Computed values

Within PBE, CdInGaO4 (Imma) is found to have an a of 6.282 Å, a b-axis lattice constant of 6.499 Å, a c of 9.051 Å, a ρ_calc of 6.488 g/cm3, a mean distance to the closest neighbouring atom of 2.088 Å and an average bond length from Ga to its 6 closest atoms of 2.061 Å.
Within PBE, pyrite-type osmium disulfide (Pa-3) is found to have an a of 5.661 Å. Experimentally, it has a = 5.63 Å (C2 (pyrite type), diffraction).
Within r2SCAN, substitutional lead on the platinum site (Pb_{Pt}) in PtNiCuAl3 (R3m) (25% Pb) is found to have an a of 4.093 Å, a c of 20.31 Å, an average nearest-neighbor distance at the 8-coordinate dopant site of 2.748 Å and a volume change per atom of 3.751 %.
Ba2TiRuO6 (P4/mmm) was studied in PBEsol, where its a equals 3.955 Å and its c equals 7.975 Å.
Within PBE, Ga substituting for Sn (site 1 of 2) in Sn2Si3Ge5 (Cm) (1 in 6) is found to have an a of 13.59 Å, a b-axis lattice constant of 4.090 Å, a c of 10.08 Å, an average nearest-neighbor distance at the 4-coordinate dopant site of 2.488 Å and a volume change per atom of -1.456 %.
CoNiAl (P3m1) was studied in PBEsol, where its a equals 2.600 Å and its c equals 5.845 Å.
Within PBE+D3(BJ), substitutional silicon on the aluminum site (Si_{Al}) (site 2 of 4) in ordered AlSe0.75S0.25 (P3m1) (1 in 16) is found to have an a of 3.673 Å, a c of 16.03 Å, an average nearest-neighbor distance at the 4-coordinate dopant site of 2.410 Å and a volume change per atom of -1.421 %.
Within PBE, ordered Si0.5Ge0.5 (Fmmm) is found to have an a of 5.152 Å, a b-axis lattice constant of 5.508 Å, a c of 9.705 Å, a ρ_calc of 4.858 g/cm3, a mean distance to the closest neighbouring atom of 2.578 Å and an average bond length from Si to its 6 closest atoms of 2.693 Å.
Substitutional lead on the indium site (Pb_{In}) (site 5 of 5) in Ni6CuIn5 (Pmm2) (20% Pb) was studied in PBEsol, where its a equals 4.258 Å, its b-axis lattice constant equals 5.165 Å, its c equals 8.914 Å, its average nearest-neighbor distance at the 6-coordinate dopant site equals 2.589 Å and its volume change per atom equals 1.327 %.
Within PBE, face-centered cubic strontium is found to have an a of 6.026 Å, a ρ_calc of 2.659 g/cm3, a mean distance to the closest neighbouring atom of 4.261 Å and an average bond length from Sr to its 12 closest atoms of 4.261 Å. Experimentally, it has a = 6.08 Å (fcc) and a density of 2.54 g/cm³ (given as specific gravity).
arsenic nitride (Cmc2_1) was studied in rev-vdW-DF2, where its a equals 2.975 Å, its b-axis lattice constant equals 10.15 Å, its c equals 3.938 Å, its ρ_calc equals 4.968 g/cm3, its mean distance to the closest neighbouring atom equals 1.912 Å and its mean interlayer distance equals 5.074 Å.
Within PBEsol, Heusler Co2ZnGe is found to have an a of 5.665 Å, a ρ_calc of 9.348 g/cm3, a mean distance to the closest neighbouring atom of 2.453 Å and a separation of the closest pair of atoms of 2.453 Å. Measurements on Co2ZnGe (Fm-3m) find a = 5.74 Å (MnCu2Al type).
Substitutional tin on the aluminum site (Sn_{Al}) (site 1 of 2) in aluminum fluoride (Cmcm) (1 in 6) was studied in PBE, where its a equals 7.174 Å, its b-axis lattice constant equals 12.48 Å, its c equals 7.436 Å, its average nearest-neighbor distance at the 6-coordinate dopant site equals 2.140 Å and its volume change per atom equals 6.186 %.
ordered Sn0.25Ge0.75C (Pm) was studied in PBE, where its a equals 5.786 Å, its b-axis lattice constant equals 3.335 Å and its c equals 6.009 Å.
Substitutional phosphorus on the oxygen site (P_{O}) (site 3 of 4) in Re2MoO9 (Cmmm) (1 in 18) was studied in PBE, where its a equals 7.361 Å, its b-axis lattice constant equals 12.91 Å, its c equals 3.975 Å, its average nearest-neighbor distance at the 2-coordinate dopant site equals 2.151 Å and its volume change per atom equals 5.265 %.
Si3CGe2 (Cm) was studied in PBEsol, where its a equals 12.11 Å, its b-axis lattice constant equals 3.595 Å, its c equals 10.35 Å and its cell angle beta (conventional cell) equals 115.4 deg.
Within PBEsol, substitutional boron on the silicon site (B_{Si}) (site 1 of 2) in GeSi2N4 (P2_1/m) (1 in 8) is found to have an a of 7.673 Å, a b-axis lattice constant of 2.938 Å, a c of 7.729 Å, an average nearest-neighbor distance at the 4-coordinate dopant site of 1.613 Å and a volume change per atom of -2.381 %.
Within LDA, TiMoAlC (P-6m2) is found to have an a of 2.989 Å and a c of 13.37 Å.
Within LDA, HfZrO4 (P-4m2) (under +2.4% of biaxial strain in the (001) plane) is found to have an a of 3.632 Å and a c of 5.059 Å.
ordered ZnS0.5Se0.5 (P-4m2) was studied in PBEsol, where its a equals 3.886 Å, its c equals 5.495 Å, its ρ_calc equals 4.840 g/cm3, its mean distance to the closest neighbouring atom equals 2.359 Å and its average bond length from Zn to its 4 closest atoms equals 2.380 Å.
Zn substituting for In (site 2 of 2) in ScIn2AlO6 (R3) (25% Zn) was studied in PBEsol, where its a equals 5.228 Å, its c equals 13.98 Å, its average nearest-neighbor distance at the 6-coordinate dopant site equals 2.151 Å and its volume change per atom equals -1.790 %.
Within PBE, substitutional tellurium on the bismuth site (Te_{Bi}) in Ga2SbBi (I-42d) (1 in 8) is found to have an a of 6.368 Å, a c of 12.59 Å, an average nearest-neighbor distance at the 4-coordinate dopant site of 2.830 Å and a volume change per atom of 0.667 %.
Within rev-vdW-DF2, Pt3TeS3Se2 (Cm) is found to have an a of 11.74 Å, a b-axis lattice constant of 3.742 Å and a c of 8.127 Å.
Within PBEsol, substitutional iron on the platinum site (Fe_{Pt}) (next to 2 S and 2 Te) in PdPt3S3Te (Pm) (16.7% Fe) (remark: doubtful) is found to have an a of 6.276 Å.
Within PBEsol, Cu substituting for Ca in CaPbS2 (R-3m) (1 in 7) is found to have an a of 4.051 Å, a c of 20.16 Å, an average nearest-neighbor distance at the 6-coordinate dopant site of 2.742 Å and a volume change per atom of -1.836 %.
Within PBE, a film, in (11-20) orientation, of Al4PAs2Sb (about 8 Å thick (on the ordered crystal's own axes)) is found to have an a of 7.097 Å, a b-axis lattice constant of 13.63 Å, a mean distance to the closest neighbouring atom of 2.448 Å and a thickness d from the bottommost to the topmost atom of 7.373 Å.
Within rev-vdW-DF2, sudovikovite (platinum diselenide) is found to have an a of 3.781 Å, a c of 4.987 Å, a ρ_calc of 9.498 g/cm3, a mean distance to the closest neighbouring atom of 2.536 Å and a mean interlayer distance of 4.987 Å. In the lab, PtSe2 (P-3m1) shows a = 3.728, c = 5.081 Å (1T) and a density of 9.53 g/cm³.
Within PBE+D3(BJ), substitutional cadmium on the indium site (Cd_{In}) (next to 1 In and 3 Te) in In3GaTe2Se2 (P3m1) (1 in 12) is found to have an a of 4.130 Å, a c of 16.40 Å, an average nearest-neighbor distance at the 4-coordinate dopant site of 2.774 Å and a volume change per atom of -0.971 %.
AuYS2 (P3m1) was studied in PBE, where its a equals 4.462 Å, its c equals 5.725 Å, its ρ_calc equals 5.886 g/cm3, its mean distance to the closest neighbouring atom equals 2.583 Å and its average bond length from S to its 4 closest atoms equals 2.642 Å.
Within PBEsol, CoAg (P-6m2) is found to have an a of 2.672 Å, a c of 4.466 Å, a ρ_calc of 10.03 g/cm3, a mean distance to the closest neighbouring atom of 2.672 Å and a separation of the closest pair of atoms of 2.672 Å.
Within PBE, ZnSe (P6422) is found to have an a of 4.011 Å and a c of 9.130 Å.
Within PBEsol, substitutional silver on the cadmium site (Ag_{Cd}) in CdZnSSe (Pmm2) (1 in 8) is found to have an a of 3.957 Å, a b-axis lattice constant of 4.032 Å, a c of 5.810 Å, an average nearest-neighbor distance at the 4-coordinate dopant site of 2.520 Å and a volume change per atom of -0.793 %.